Y<sub>4</sub>BiTe<sub>3</sub> (space group Cmmm) / r2SCAN+rVV10 / cell volume per atom 29.5 Å³ per atom
ScW<sub>2</sub>Mn<sub>9</sub> (space group C2) / DFT (r2SCAN) / cell volume per atom 14.4 Å³ per atom
BaYTe2 (space group R3m) / r2SCAN+rVV10 / cell volume per atom 34.9 Å³ per atom
CaSiO3 (space group Imma) / DFT (r2SCAN) / cell volume per atom 9.1 Å³ per atom [measured: CaSiO3 (P-1): volume 13.36 Å³/atom (diffraction)]
Hf<sub>2</sub>CuZn<sub>3</sub> (space group Pmm2) / DFT (r2SCAN) / cell volume per atom 16.1 Å³ per atom
ThOs<sub>2</sub> (space group Fd-3m) / DFT (r2SCAN) / cell volume per atom 19.0 Å³ per atom [measured: volume 19.04 Å³/atom (diffraction)]
TiCo<sub>3</sub>P<sub>2</sub> (space group C2/m) / DFT (r2SCAN) / cell volume per atom 11.5 Å³ per atom
Mg<sub>2</sub>Ga<sub>5</sub> (space group I4/mmm) / DFT (r2SCAN) / cell volume per atom 18.5 Å³ per atom
RhTiTe<sub>4</sub> (space group C2/m) / r2SCAN+rVV10 / cell volume per atom 26.6 Å³ per atom
C<sub>10</sub>H<sub>14</sub>Cl<sub>2</sub>MnN<sub>2</sub>O<sub>2</sub> (space group P-1) / r2SCAN+rVV10 / cell volume per atom 10.0 Å³ per atom [measured: volume 10.40 Å³/atom (150 K, diffraction)]
AuScO<sub>2</sub> (space group R-3m) / DFT (r2SCAN) / cell volume per atom 13.8 Å³ per atom
Ta<sub>3</sub>WMo<sub>8</sub> (space group P1) / DFT (r2SCAN) / cell volume per atom 16.2 Å³ per atom
CsRhTeO6 (space group P312) / DFT (r2SCAN) / cell volume per atom 17.7 Å³ per atom
La<sub>4</sub>ScGa<sub>5</sub> (space group P4/mmm) / DFT (r2SCAN) / cell volume per atom 25.1 Å³ per atom
Ca2CeMoO6 (space group P21/c) / r2SCAN+U / cell volume per atom 13.4 Å³ per atom
Sc<sub>2</sub>IrAu (space group P4/mmm) / DFT (r2SCAN) / cell volume per atom 17.9 Å³ per atom
ScNi<sub>15</sub>Al<sub>4</sub> (space group P4/mmm) / DFT (r2SCAN) / cell volume per atom 11.2 Å³ per atom
Cs<sub>4</sub>PaO<sub>5</sub> (space group P-1) / DFT (r2SCAN) / cell volume per atom 23.9 Å³ per atom
Mn<sub>2</sub>NiZn (space group P4mm) / DFT (r2SCAN) / cell volume per atom 13.0 Å³ per atom
AuGaTe2 (space group Pna21) / r2SCAN+rVV10 / cell volume per atom 29.5 Å³ per atom
Sr<sub>2</sub>PdZn<sub>4</sub>Si<sub>3</sub> (space group P-4m2) / DFT (r2SCAN) / cell volume per atom 19.1 Å³ per atom
CaLa<sub>2</sub>Y (space group R3m) / DFT (r2SCAN) / cell volume per atom 38.4 Å³ per atom
Ca<sub>2</sub>AuGa<sub>3</sub>Al<sub>4</sub> (space group P-4m2) / DFT (r2SCAN) / cell volume per atom 19.8 Å³ per atom
KAcTe<sub>2</sub> (space group P6<sub>3</sub>/mmc) / r2SCAN+rVV10 / cell volume per atom 41.1 Å³ per atom
LaAuOSe (space group P2<sub>1</sub>) / r2SCAN+rVV10 / cell volume per atom 21.9 Å³ per atom
NiV(BO<sub>3</sub>)<sub>2</sub> (space group P-1) / r2SCAN+U / cell volume per atom 8.8 Å³ per atom
Y<sub>2</sub>MgRh<sub>5</sub>Si<sub>2</sub> (space group P4/mbm) / DFT (r2SCAN) / cell volume per atom 16.5 Å³ per atom
Mo<sub>2</sub>O<sub>2</sub>(PO<sub>4</sub>)(P<sub>2</sub>O<sub>7</sub>) (space group P-1) / r2SCAN+U / cell volume per atom 14.4 Å³ per atom
Y<sub>3</sub>Au<sub>8</sub>Al<sub>3</sub> (space group C2/m) / DFT (r2SCAN) / cell volume per atom 19.6 Å³ per atom
Rb<sub>3</sub>Pr<sub>2</sub>PmO<sub>6</sub> (space group C2/m) / DFT (r2SCAN) / cell volume per atom 19.1 Å³ per atom
Mg<sub>6</sub>Cu<sub>2</sub>Al (space group Immm) / DFT (r2SCAN) / cell volume per atom 19.0 Å³ per atom
C<sub>22</sub>H<sub>18</sub>Br<sub>4</sub>O<sub>4</sub> (space group C2/m) / r2SCAN+rVV10 / cell volume per atom 10.8 Å³ per atom [measured: volume 11.20 Å³/atom (100 K, diffraction)]